Simulation summary

Cs$_2$YScO$_4$ [P$\bar{3}$m1]; DD-PBE0; computed lowest direct bandgap: 4.924 eV
post-perovskite MgGeO$_3$, ε$_{biax}$ = -1% in the (001) plane; DFT-LDA; computed E$_g$: 3.06 eV [measured: unstrained MgGeO3 (Pbca): optical gap 5.68 eV (polycrystal, 295 K, diffuse reflectance)]